First-principles data

Compound & Symmetry & System & lab value & Functional & Remark & Result \\
\hline
CoNiGeSi(010) & Pmc2$_1$ & 17.7 Å thick film & - & r2SCAN & - & N(E) within ~0.2 eV of E$_F$ 0.345 states/eV per atom \\
GaScO$_3$ & P3m1 & - & - & HSE06 & - & calculated energy band gap 3.32 eV \\
BN & Fmm2 & sheet, 1 layer & BN (hexagonal, P63/mmc): band gap = 5.9 eV (monolayer, 298 K, approximate value) & HSE06@PBE & - & calculated energy band gap 5.65 eV \\
CsRbB$_2$C$_{14}$ & Cm & point defect V$_{\mathrm{B}}^{0}$, 36-atom supercell, elemental reference states & - & revPBE & doubtful: it includes the strain energy of another functional's geometry & formation energy E$_f$ 6.44 eV \\
CsCl-type LiPd & Pm-3m & - & - & PBE & - & N(E) within ~0.2 eV of E$_F$ 0.354 states/eV per atom; average band velocity magnitude at E$_F$ 7.352 10⁵ m/s \\
MnNiP & P-62m & - & - & r2SCAN & - & N(E) within ~0.4 eV of E$_F$ 0.562 states/eV per atom; highest spin magnetic moment among all atomic sites 2.963 Bohr magnetons \\
cubic Laves phase TiCo$_2$ & - & point defect V$_{\mathrm{Co}}^{0}$, 24-site supercell & - & PBEsol & - & N(E) within ~0.4 eV of E$_F$ 1.405 states/eV per atom; spin polarisation near the Fermi level -18.48 %; cell spin magnetic moment 6.845 Bohr magnetons; highest spin magnetic moment among all atomic sites 0.693 Bohr magnetons \\
Al4P3As & R3m & neutral P vacancy (site 2 of 6), 48-atom cell & - & PBEsol & doubtful & cell spin magnetic moment 0.334 Bohr magnetons; highest spin magnetic moment among all atomic sites 0.027 Bohr magnetons \\
Li2RbH3 & P-3m1, no. 164 & Mg substitutional on Li (Mg_Li), 1 in every 8 substituted & - & r2SCAN & - & unit-cell parameter a 3.282 Å; length of lattice vector c 8.576 Å; mean distance between the dopant and its 6 nearest neighbours 2.061 Å \\
hcp Pd & P6$_3$/mmc & - & Pd (Fm-3m): volume = 14.71 Å³/atom (diffraction) & MEAM (force field) & - & volume per atom 14.7 Å³/atom \\
Mo2C & Pbcn & (010) surface, 12.1 Å film & - & revPBE & - & N(E) within ~0.2 eV of E$_F$ 0.656 states/eV per atom \\
CoAl & R-3m & (11-20) surface, 8.0 Å film & - & PBEsol & - & net magnetic moment μ 0.34 μB/atom \\
LiO$_4$Br & - & point defect S$_{\mathrm{Br}}$ in a sheet, on 1 of 4 sublattice sites & - & HSE06 & - & conduction band minimum below the vacuum level 7.96 eV \\
cadmoselite (CdSe) & - & (10-10) slab, 7.6 Å thick film & bulk CdSe (hexagonal, P63mc): band gap = 1.75 eV (293 K) & WC & - & calculated energy band gap 1.35 eV \\
InAlSbAs(11-20) & P3m1 & 10.9 Å thick film & - & PBE & - & E$_{surf}$ 0.42 J m-2 \\
ScBiO$_2$Se & Cmcm & - & - & PBE & doubtful: it includes the strain energy of another functional's geometry & excess enthalpy over a mechanical mixture of I4/mmm Bi$_2$O$_2$Se and I4/mmm Sc$_2$O$_2$Se 32.78 meV atom⁻¹ \\
Li$_2$HOI(001) & Pnma & 13.2 Å thick film & - & HSE06 & - & calculated lowest direct band-gap energy E$_{dir}$ 4.772 eV \\
Al$_3$GaSb$_2$Bi$_2$ & C2 & - & - & PET-OMat-S+D3(BJ) (machine-learned potential) & - & volume per atom 30.6 Å³/atom \\
Ga$_4$Al$_3$As$_7$ & P1 & point defect Te$_{\mathrm{As}}$ (site 6 of 7), on 1 of 14 sublattice sites & - & LDA & - & unit-cell parameter a 4.050 Å; b 6.938 Å; length of lattice vector c 11.98 Å; mean distance between the dopant and its 4 nearest neighbours 2.679 Å; ΔV/V (per-atom volumes) 2.407 % \\
TaNbW$_2$S$_5$O$_3$ & Cm & - & - & r2SCAN & - & formation energy from the elements -1.30 eV atom⁻¹ \\
Pt$_{10}$AuAlP$_2$ & Pmmm & point defect Au$_{\mathrm{Pt}}^{0}$ (11-fold site), 28-atom supercell, elemental reference states & - & PET-MAD-S 1.6 (machine-learned potential) & - & formation energy E$_f$ 0.84 eV \\
WGeSi & Cmmm & (100) surface, 9.3 Å film & - & PBE & - & mean distance to the closest neighbouring atom 2.561 Å; distance between the top and bottom atomic planes of the slab 7.482 Å; shortest interatomic contact 2.486 Å \\
ZrPtSi2 & Pmma & neutral Zr-on-Pt antisite, 32-atom cell & - & LDA & - & N(E) within ~0.4 eV of E$_F$ 0.483 states/eV per atom \\
HfZrTiN$_3$ & P3m1 & point defect V$_{\mathrm{N}}^{0}$ (next to 3 Hf and 3 Zr), 24-atom supercell, elemental reference states & - & PET-MAD-S 1.6 (machine-learned potential) & - & formation energy E$_f$ 3.21 eV \\